First-principles data

dichromium triselenide (Cr₂Se₃) (R3̄)
functional: r2SCAN meta-GGA
largest local magnetic moment (spin contribution): 2.643 μ_B
experimental value: ordered moment 2.6 μB (for Cr, 6.5 K, quoted from the magnetic structure study of Adachi et al.)

sodium vanadium fluoride (NaVF₅) (Pnma)
functional: r2SCAN meta-GGA
largest local magnetic moment (spin contribution): 0.980 μ_B